Computed values

Q: What does DFT (PBEsol) give for hexagonal Cr₂Ge₃Ti₃ in P6₃/mcm?
A: The formation energy from the elements is -0.54 eV per atom.

Q: What does r²SCAN+rVV10 give for orthorhombic AsGaMgTe in Pca2₁?
A: The formation energy from the elements is -0.66 eV per atom.

Q: What does DFT (r2SCAN) give for tetragonal Ba₂MoO₆Ta in P4/mmm?
A: The formation energy from the elements is -2.96 eV per atom.

Task: estimate the r²SCAN+rVV10 result for monoclinic B₅GeSi in C2.
Answer: formation energy from the elements 0.01 eV per atom

Task: estimate the r²SCAN+rVV10 result for orthorhombic Fe₂RuSe₃Te₃ in Pmn2₁.
Answer: formation energy from the elements -0.27 eV per atom

Task: estimate the DFT (r2SCAN) result for LaAcAl2O6 in Fm-3m.
Answer: formation energy from the elements -3.60 eV per atom

Task: estimate the r²SCAN+rVV10 result for orthorhombic BaGeHgS₄ in Ama2.
Answer: formation energy from the elements -1.04 eV per atom

Q: What does DFT (r2SCAN) give for ZrNi2B2C in I4/mmm?
A: The formation energy from the elements is -0.49 eV per atom.

Task: estimate the DFT (r2SCAN) result for orthorhombic CuO₃P in P2₁2₁2₁.
Answer: formation energy from the elements -1.70 eV per atom

Q: What does DFT (r2SCAN) give for tetragonal ordered In₀.₇₅Ga₀.₂₅N in I4̄2m?
A: The formation energy from the elements is -0.20 eV per atom.

Q: What does DFT (r2SCAN) give for Zn(NH2)Cl in I4mm?
A: The formation energy from the elements is -0.72 eV per atom.

Q: What does HSE06+D3 give for PF3 in R3m?
A: The formation energy from the elements is -2.42 eV per atom.

Task: estimate the DFT (r2SCAN) result for Cd4TeS3 in P-4m2.
Answer: formation energy from the elements -0.72 eV per atom

Task: estimate the DFT (r2SCAN) result for orthorhombic CN₂Ti₄ in Cmmm.
Answer: formation energy from the elements -1.50 eV per atom

Q: What does DFT (r2SCAN) give for orthorhombic lead fluorobromide (PbBrF) in Pnma?
A: The formation energy from the elements is -1.85 eV per atom.

Q: What does optB86b-vdW give for hexagonal titanium difluoride (TiF₂) in P6₃/mmc?
A: The formation energy from the elements is -3.00 eV per atom.

Task: estimate the r²SCAN+rVV10 result for monoclinic KMoO₆V in Cm.
Answer: formation energy from the elements -2.29 eV per atom

Q: What does DFT (PBEsol) give for cubic Au₄Ge₃ in I4̄3d?
A: The formation energy from the elements is 0.06 eV per atom.

Task: estimate the DFT (r2SCAN) result for orthorhombic Mg₂N₃Ta in Cmc2₁.
Answer: formation energy from the elements -1.28 eV per atom

Q: What does DFT (r2SCAN) give for GeBPN4 in I212121?
A: The formation energy from the elements is -0.44 eV per atom.

Task: estimate the r²SCAN+U result for orthorhombic La₃O₆V in Cmc2₁.
Answer: formation energy from the elements -3.45 eV per atom

Task: estimate the r²SCAN+rVV10 result for orthorhombic cadmium diarsenide (CdAs₂) in Pna2₁.
Answer: formation energy from the elements -0.11 eV per atom
When CdAs2 (I4122) is measured, the formation enthalpy is -23.4 kJ/mol (emf of a molten-salt cell).

Task: estimate the r²SCAN+rVV10 result for tetragonal IPbSe₄Tl₃Zr in P4₁.
Answer: formation energy from the elements -0.86 eV per atom

Q: What does DFT (r2SCAN) give for CsSc2TaO6 in R-3?
A: The formation energy from the elements is -3.30 eV per atom.

Q: What does r²SCAN+rVV10 give for hexagonal RaS₃Ti in P6₃/mmc?
A: The formation energy from the elements is -1.96 eV per atom.

Task: estimate the r²SCAN+rVV10 result for monoclinic As₂Sb₅Ta₁₀Te in Pm.
Answer: formation energy from the elements -0.32 eV per atom

Q: What does r²SCAN+rVV10 give for trigonal Ba₂Er₃Nb₃O₁₈Sr₄ in P3̄ (no spin)?
A: The formation energy from the elements is -3.48 eV per atom.

Q: What does r²SCAN+U give for tetragonal potassium cuprate(III) (KCuO₂) in I4₁/amd?
A: The formation energy from the elements is -1.08 eV per atom.

Q: What does DFT (r2SCAN) give for monoclinic Be₂C₄Hf₃ in C2/c?
A: The formation energy from the elements is -0.44 eV per atom.

Task: estimate the r²SCAN+U result for hexagonal AgCo₂LiO₄ in P6₃/mmc.
Answer: formation energy from the elements -1.31 eV per atom

Task: estimate the r²SCAN+rVV10 result for hexagonal ordered Hf₁.₅Zr₀.₅BeGeTe in P6̄m2.
Answer: formation energy from the elements -0.75 eV per atom

Task: estimate the DFT (r2SCAN) result for triclinic Cs₆Lu₈O₁₈ in P1̄.
Answer: formation energy from the elements -2.77 eV per atom